First-principles data

compound	space group	functional	atomic volume [Å3/atom]	observed
SnGe₅C₆	No. 8	PET-OMAD-S (machine-learned potential)	12.5	-
ordered Cd₀.₂₅Hg₀.₅Zn₀.₂₅S	No. 8	DFT-PBE	24.9	-
ZnMg₂O₃	No. 11	RPBE	10.1	-
GeBi₂Te₄	No. 160	rVV10	34.3	GeBi2Te4 (R-3m): volume 29.61 Å³/atom (diffraction)
ordered Si₀.₅Ge₁.₅As₂O	No. 1	DFT-PBEsol	20.7	-
ordered Hf₀.₂₅Zr₀.₂₅Ti₀.₅GeSi	No. 21	DFT-PBEsol	15.7	-
NbSe2	P63/mmc	PBE+D3(BJ)	20.4	NbSe2 (P-6m2): volume 22.24 Å³/atom (diffraction)
In3GaSbP3	R3m	MACE-MPA-0 (machine-learned potential)	27.3	-
GaIn₂Sb₃	No. 6	DFT-PBEsol	32.6	-
high-pressure rhombohedral KO₃Cl	-	DFT-PBEsol	16.5	KO3Cl (P21/m): volume 17.05 Å³/atom (diffraction)
TaHfSi₄	No. 12	MACE-MPA-0 (machine-learned potential)	15.4	-
K₂SBr₃I₃	No. 160	DFT-PBEsol	33.5	-